Task: estimate the DFT (PBE) result for the (001) surface of Tc in Fm-3m (21.3 Å film).
Answer: density of states N(E) averaged over approximately EF ± 0.2 eV 1.167 states/eV per atom

Q: What does DFT (PBEsol) give for a (11-20)-oriented MnSiSb2 surface in P3m1 (t_film = 6.0 Å)?
A: The average distance from each atom to its closest neighbor is 2.574 angstrom, the film thickness (nucleus to nucleus) is 4.603 angstrom and the min. internuclear distance is 2.342 angstrom.

Q: What does DFT (PBE) give for BaSi (barium monosilicide) in Cmcm?
A: The length of lattice vector a is 5.053 angstrom, the b is 12.15 angstrom, the cell length c is 4.152 angstrom, the density ρ is 4.311 g cm⁻³, the average distance from each atom to its closest neighbor is 2.962 angstrom and the min. internuclear distance is 2.507 angstrom.
As measured, it has a = 5.028, b = 11.929, c = 4.131 Å (diffraction, on the paper's own axes) and a density of 4.433 g/cm³ (X-ray).

Q: What does DFT (PBE) give for the (001) surface of HfZrO4 in P21 (5.3 Å film)?
A: The γ_surf is 1.9 J/m^2.

Task: estimate the DFT (PBEsol) result for the (010) surface of MgAl4 in P-1 (18.8 Å film).
Answer: electron work function 4.1 eV

Task: estimate the DFT (PBEsol) result for V_{Ge}^× in CoNi3GeSi3 in Pm (32 atoms per supercell).
Answer: density of states N(E) averaged over approximately EF ± 0.4 eV 0.383 states/eV per atom

Q: What does r2SCAN+rVV10 give for a 2D slab of PbSb2Te4 in R-3m (thickness 1 layer)?
A: The CBM depth below vacuum is 4.2 eV.

Task: estimate the DFT (r2SCAN) result for a (001)-oriented KNa2SbS4 surface in I-42m (t_film = 11.7 Å).
Answer: γ_surf 0.2 J/m^2

Task: estimate the DFT (PBEsol) result for P_{Si} (site 5 of 7) in Sn2Ge3Si7 in P3m1 (1/21 substitution).
Answer: density of states N(E) averaged over approximately EF ± 0.4 eV 0.171 states/eV per atom

Q: What does vdW-DF2 give for Bi_{Se} (site 4 of 5) in a sheet of Sn3SSe5 (1/15 substitution) (remark: doubtful: it includes the strain energy of another functional's geometry)?
A: The ΔE_sub is 1.5 eV.

Q: What does DFT (PBEsol) give for Au_{Pd} in PdCu3 in P4/mmm (biaxial ε∥ = -2% on (001), 25% Au)?
A: The density of states N(E) averaged over approximately EF ± 0.4 eV is 0.304 states/eV per atom.

Q: What does DFT (PBE) give for a (110)-oriented quaternary Heusler RuFeCoSi surface (t_film = 8.0 Å)?
A: The magnetization M is 1.1 μ_B/atom.

Q: What does rev-vdW-DF2 give for Pt substituting for Ni in MoNiP in P-62m (1 in 9) (remark: doubtful: it includes the strain energy of another functional's geometry)?
A: The ΔE_sub is 0.9 eV.

Task: estimate the DFT (LDA) result for a (001)-oriented rock-salt zinc(II) oxide surface in Fm-3m (t_film = 10.7 Å).
Answer: calculated band gap Eg 0.8 eV
In the lab, bulk ZnO (P63mc) shows a band gap of 3.3 eV (298 K).

Q: What does MACE-MPA-0 (machine-learned potential) give for V_{Si}^× (site 1 of 3) in NbSi3C4 in P3m1 (32-atom cell, chemical potentials of the pure elements)?
A: The defect formation enthalpy ΔHf is 6.5 eV.

Q: What does PBE+D3(BJ) give for a sheet of WSeTe in Pnma (2 layers)?
A: The cleaving energy is 0.6 J/m^2.